Calculated properties

Ba2ZrTiO6 in No. 123, [001] axis strained uniaxially by +2% by GGA-PBE -> cell volume per atom 14.2 Å³ per atom
Sn2N2S in No. 71 by SevenNet-l3i5 (machine-learned potential) -> cell volume per atom 17.5 Å³ per atom
MnCo2 in No. 164 by LDA -> cell volume per atom 9.8 Å³ per atom
Ga4As3P in No. 8, -3% (001) biaxial strain by LDA -> cell volume per atom 20.7 Å³ per atom
KPb2PCl2 in P-6m2, at 6 GPa by PET-MAD-S 1.6 (machine-learned potential) -> cell volume per atom 25.2 Å³ per atom
CsCl-type CsBr, pressurized to 4 GPa by PBE+D3(BJ) -> cell volume per atom 33.4 Å³ per atom
CuAu-ordered Ga2AsP, +2% (001) biaxial strain by rSCAN -> cell volume per atom 22.2 Å³ per atom
SiO2 in No. 180, -3% (0001) biaxial strain by GGA-PBEsol -> cell volume per atom 13.5 Å³ per atom [measured: unstrained SiO2 (P6222): volume = 13.23 Å³/atom (diffraction)]
CdZn4Se5 in No. 119 by GGA-PBE -> cell volume per atom 24.8 Å³ per atom
PbSnCdSe3 in No. 107, pressurized to 4 GPa by PET-MAD-S 1.6 (machine-learned potential) -> cell volume per atom 25.1 Å³ per atom
CuAl2-type AuPb2 by EAM (force field) (remark: doubtful: it relaxed to a cell whose proportions differ from the given one's by over 8%) -> cell volume per atom 26.3 Å³ per atom [measured: volume = 25.13 Å³/atom (diffraction)]
Hf2ZrTiSi4 in No. 6 by GGA-PBEsol -> cell volume per atom 16.3 Å³ per atom
CsCl-type RuAl, -0.5% (111) biaxial strain by GGA-PBE -> cell volume per atom 13.5 Å³ per atom [measured: unstrained RuAl (Pm-3m): volume = 13.39 Å³/atom (diffraction)]
CoAl3 in R-3m by GGA-PBEsol -> cell volume per atom 14.0 Å³ per atom
wurtzite ZnTe by GGA-PBEsol -> cell volume per atom 28.0 Å³ per atom [measured: volume = 27.59 Å³/atom (diffraction)]
LaTiO2Se in No. 123 by PET-OMAD-S (machine-learned potential) -> cell volume per atom 16.2 Å³ per atom
Ga6Se5S in No. 8 by PET-OMat-S+D3(BJ) (machine-learned potential) -> cell volume per atom 24.0 Å³ per atom
TaSi4C5 in P3m1, +0.75% biaxial strain in the (0001) plane by r²SCAN -> cell volume per atom 11.3 Å³ per atom
hcp Cu in P63/mmc by EAM (force field) -> cell volume per atom 11.8 Å³ per atom [measured: Cu (Fm-3m): volume = 11.83 Å³/atom (diffraction)]
ThTc2Si2 in No. 139, -1.6% (001) biaxial strain by r²SCAN -> cell volume per atom 17.7 Å³ per atom
PdCuSn8 in C222, +1.2% uniaxial strain along [100] by GGA-PBE -> cell volume per atom 24.9 Å³ per atom
Li8SnO6 in No. 148 by GGA-PBEsol -> cell volume per atom 8.8 Å³ per atom [measured: volume = 8.77 Å³/atom (diffraction)]
bcc Si by GGA-PBE -> cell volume per atom 14.6 Å³ per atom [measured: Si (Fd-3m): volume = 20.02 Å³/atom (298 K, diffraction)]
BaSrZrTiO6 in No. 25, [001] axis strained uniaxially by -0.75% by rigid-ion Morse (force field) (remark: doubtful) -> cell volume per atom 13.4 Å³ per atom
ZrO2 in No. 60 by SevenNet-l3i5 (machine-learned potential) -> cell volume per atom 13.2 Å³ per atom [measured: ZrO2 (P21/c): volume = 11.74 Å³/atom (diffraction)]
CuZn2GaSe4 in No. 160 by GGA-PBEsol -> cell volume per atom 22.3 Å³ per atom
Al3PAs2 in No. 44 by PET-OMat-S (machine-learned potential) -> cell volume per atom 22.6 Å³ per atom
α-AlH3 by GGA-PBEsol -> cell volume per atom 7.9 Å³ per atom [measured: AlH3 (Pnnm): volume = 9.52 Å³/atom (293 K, diffraction)]
Ir4In5Ga3 in No. 215 by GGA-PBEsol -> cell volume per atom 19.6 Å³ per atom
Ca2RuO4 in No. 64, +2% (001) biaxial strain by r²SCAN -> cell volume per atom 12.7 Å³ per atom [measured: unstrained Ca2RuO4 (Pbca): volume = 12.69 Å³/atom (diffraction)]
LiIn7 in No. 187 by LDA -> cell volume per atom 23.5 Å³ per atom
Mo3CrN4 in No. 10, +1% (001) biaxial strain by GGA-PBEsol (remark: doubtful) -> cell volume per atom 9.5 Å³ per atom